DFT results

Q: What does r2SCAN meta-GGA give for AgGaTe2 in Ima2?
A: The mean atomic volume is 31 Å^3/atom.
Measurements on AgGaTe2 (I-42d) find a volume of 29.51 Å³/atom (diffraction).

Q: What does MACE-MPA-0 (machine-learned potential) give for GaAlCu₂SSe₃ in #1?
A: The mean atomic volume is 22 Å^3/atom.

Q: What does vdW-DF-cx give for ZnCdMg₂O₄ in #156 (+1.2% equibiaxial strain in (0001))?
A: The mean atomic volume is 13 Å^3/atom.

Q: What does HSE06 hybrid DFT give for AlNiTi₆ in #200 (+0.5% equibiaxial strain in (001))?
A: The mean atomic volume is 16 Å^3/atom.

Q: What does HSE06 hybrid DFT give for silver lanthanum double tungstate in #82?
A: The mean atomic volume is 14 Å^3/atom.

Task: estimate the r2SCAN+rVV10 result for CoZr₃Hf₃Sb₂ in #189.
Answer: mean atomic volume 21 Å^3/atom

Task: estimate the r2SCAN meta-GGA result for Ga₂CuAuLa in #129 (+0.5% equibiaxial strain in (001)).
Answer: mean atomic volume 20 Å^3/atom

Task: estimate the rVV10+U result for MnLaSbO₆ in #149 (-2% equibiaxial strain in (0001)).
Answer: mean atomic volume 13 Å^3/atom

Task: estimate the PET-MAD-S 1.6+D3(BJ) (machine-learned potential) result for C2H3P in Cmc21.
Answer: mean atomic volume 13 Å^3/atom

Task: estimate the r2SCAN meta-GGA result for A15 RhV₃.
Answer: mean atomic volume 13 Å^3/atom
Experiment gives RhV3 (Pm-3n) a volume of 13.54 Å³/atom (diffraction).

Task: estimate the PET-MAD-S 1.6 (machine-learned potential) result for W₅Nb₂Ta in #38.
Answer: mean atomic volume 17 Å^3/atom

Q: What does SevenNet-l3i5 (machine-learned potential) give for CoCuV₆ in #200?
A: The mean atomic volume is 13 Å^3/atom.